{"formula": "Ru9Zn7Sb8", "sg": "Fm-3m", "xc": "r2SCAN meta-GGA", "mass density [g/cm³]": 9.22, "E_compound − E_competing phases [meV/atom]": -13, "cohesion energy [eV/atom]": 3.86, "electronic DOS g(EF) [per eV per atom]": 0.38}
{"formula": "titanium beryllium boride (Ti5Be2B4)", "sg": "Immm", "xc": "GGA-PBEsol", "remark": "metallic, and in good metals electrons carry most of the heat", "Debye sound velocity [km/s]": 6.57, "fastest elastic wave speed in any crystal direction [km/s]": 10.52, "slowest speed of sound in any crystal direction [km/s]": 5.16, "polycrystalline acoustic impedance [MRayl]": 40.4, "minimum lattice thermal conductivity at 300 K (Cahill model) [W/(m·K)]": 1.63}
{"formula": "Cs4FeSbCl12", "sg": "P4/mmm", "xc": "r2SCAN+U+rVV10", "mass density [g/cm³]": 3.54, "E_compound − E_competing phases [meV/atom]": -31}
{"formula": "intermetallic LaNi2Zn3", "sg": "P6/mmm", "xc": "GGA-PBE", "bulk modulus [GPa]": 95}
{"formula": "Rb2MnCl5", "sg": "P4/mmm", "xc": "r2SCANh", "calculated electronic band gap [eV]": 1.96}
{"formula": "tolovkite (IrSbS)", "xc": "r2SCAN meta-GGA", "shear modulus [GPa]": 97, "Young's modulus (Y) [GPa]": 240}
{"formula": "intermetallic ScNi4Hg", "sg": "F-43m", "xc": "r2SCAN meta-GGA", "magnetic moment [Bohr magnetons per atom]": 0.00}
{"formula": "sodium tin arsenide (NaSnAs)", "sg": "P63mc", "xc": "GGA-PBE", "mass density [g/cm³]": 4.25, "E_compound − E_competing phases [meV/atom]": -27, "cohesion energy [eV/atom]": 2.74}
{"formula": "TlBO2", "sg": "P21", "xc": "a Pourbaix diagram (r2SCAN, with tabulated energies of ions and oxides)", "peak proportion of atoms other than oxygen and hydrogen passing into solution or the gas phase in the −0.7 to 0.7 V window at pH 1 [%]": 100, "volume ratio of oxygen-containing solid products to the parent phase at its least stable potential between −0.7 and 0.7 V at pH 1": 0.0, "maximum Pourbaix decomposition energy at pH 1 from −0.7 to 0.7 V [eV/atom]": 0.79}
{"formula": "CaGeN2", "sg": "I-42d", "xc": "PBEsol, Reuss's bound at 300 K", "Reuss-averaged bulk modulus at 300 K (PBEsol) [GPa]": 100.4}
{"formula": "sodium lithium manganese chloride (NaLiMn2Cl6)", "sg": "P21212", "xc": "r2SCAN meta-GGA", "formation energy [eV/atom]": -1.75}
{"formula": "TlAg2(CN)3", "sg": "Cm", "xc": "r2SCAN meta-GGA", "magnetic moment [Bohr magnetons per atom]": 0.00}
{"formula": "intermetallic RuPdGa2", "sg": "Fm-3m", "xc": "r2SCAN meta-GGA", "bulk modulus [GPa]": 194}
{"formula": "lithium chromium oxide (Li3Cr2O5)", "sg": "P1", "xc": "r2SCAN+U", "calculated smallest direct band-gap energy Eg,dir [eV]": 0.46}
{"formula": "rubidium gold selenide (RbAu3Se2)", "sg": "P-3m1", "xc": "GGA-PBE", "mass density [g/cm³]": 7.18, "E_compound − E_competing phases [meV/atom]": -40, "cohesion energy [eV/atom]": 2.98}
{"formula": "cesium potassium silver phosphide (Cs2KAg3P2)", "sg": "R-3m", "xc": "HSE06 hybrid DFT", "calculated smallest direct band-gap energy Eg,dir [eV]": 2.22}